Computed values

Within DFT (PBEsol), KSc$_{2}$Cl$_{6}$ (potassium scandium chloride) (P-31m) is found to have a calculated band gap of 0.0 eV.
Within DD-r²SCANH, InAl5As4P2 (P3m1) (at 6 GPa) is found to have a calculated band gap of 2.3 eV.
Within hybrid DFT (HSE06), intermetallic Pt$_{5}$Sn$_{2}$ (P4/mmm) is found to have a calculated band gap of 0.0 eV.
Cu$_{2}$CdGeTe$_{4}$ (I-4) (-4.5% equibiaxial strain in (001), other strain components zero) was studied in vdW-DF2, where its calculated band gap equals 0.0 eV.
Within DFT (r2SCAN), Au2CdSiS3Te (Cm) is found to have a calculated band gap of 0.5 eV.
InGa$_{3}$Al$_{4}$N$_{8}$ (indium gallium aluminum nitride) (P3m1) (ε_[0001] = +1.5%, uniaxial) was studied in DFT (r2SCAN), where its calculated band gap equals 1.6 eV.
ordered In$_{0.5}$Ga$_{0.5}$As (P3m1) (+1.6% isotropic strain within the (10-10) plane) was studied in hybrid DFT (HSE06), where its calculated band gap equals 0.2 eV. Experimentally, In0.5Ga0.5As (alloy) has a band gap of 0.8 eV (polycrystal, 100 K, direct, n = 5e16 to 2.5e18 cm-3, photoconductivity).
Within r²SCAN0, Cu2CdSiS2Se2 (Fmm2) is found to have a calculated band gap of 2.8 eV.
Within sX-LDA, AlIn$_{2}$Se$_{3}$ (aluminum indium selenide) (P1) (ε_[010] = +3.6%, uniaxial) is found to have a calculated band gap of 1.1 eV.
Within LC-ωPBE, MgCd6ZnS8 (P-42m) (at 1 GPa) is found to have a calculated band gap of 7.5 eV.
Within DFT (r2SCAN), MoRh2Pt (Pmm2) is found to have a calculated band gap of 0.0 eV.
Within DD-r²SCANH, Pb$_{2}$LaTaO$_{6}$ (lead lanthanum tantalum oxide) (R-3) is found to have a calculated band gap of 4.5 eV.
Within DFT (r2SCAN), intermetallic LiMgPtBi (F-43m) is found to have a calculated band gap of 0.0 eV.
Within hybrid DFT (HSE06), chalcopyrite ZnSnAs$_{2}$ (I-42d) (+1.5% equibiaxial strain in (001), other strain components zero) is found to have a calculated band gap of 0.5 eV. Experimentally, unstrained ZnSnAs2 (I-42d) has a band gap of 0.7 eV (polycrystal, thermal gap from Arrhenius slope of high-temperature conductivity).
Within r²SCAN+rVV10, HfZrSnSe$_{6}$ (hafnium zirconium tin selenide) (P312) is found to have a calculated band gap of 0.2 eV.
Within B3PW91, La$_{3}$NdTe$_{4}$Cl$_{4}$ (Pmm2) is found to have a calculated band gap of 1.5 eV.
Within hybrid DFT (HSE06), Cs2RbAsF6 (Fm-3m) is found to have a calculated band gap of 5.8 eV.
Within DFT (PBEsol), Cs$_{2}$PbZn$_{2}$S$_{4}$ (cesium lead zinc sulfide) (C2/m) (+1.6% isotropic strain within the (001) plane) is found to have a calculated band gap of 1.4 eV.
Within mBEEF, Sr$_{2}$NiPtO$_{6}$ (strontium nickel platinum oxide) (P-3m1) (at the lattice parameters of Ba$_{2}$NiPtO$_{6}$) is found to have a calculated band gap of 1.4 eV.
KAuSe$_{2}$ (potassium gold selenide) (P4/mbm) was studied in GW (G0W0 from r²SCAN), where its calculated band gap equals 2.0 eV.
intermetallic Nb$_{8}$Co (I4/mmm) was studied in DFT (PBEsol), where its calculated band gap equals 0.0 eV.
Y5AsSe4 (Immm) was studied in AM05, where its calculated band gap equals 0.0 eV.
Ti2PtS6 (C2/m) (at 6 GPa) was studied in HSE06+D3(BJ), where its calculated band gap equals 0.3 eV.
Within MS-B86bl, monoclinic C2CoNi (Pm) is found to have a calculated band gap of 0.0 eV.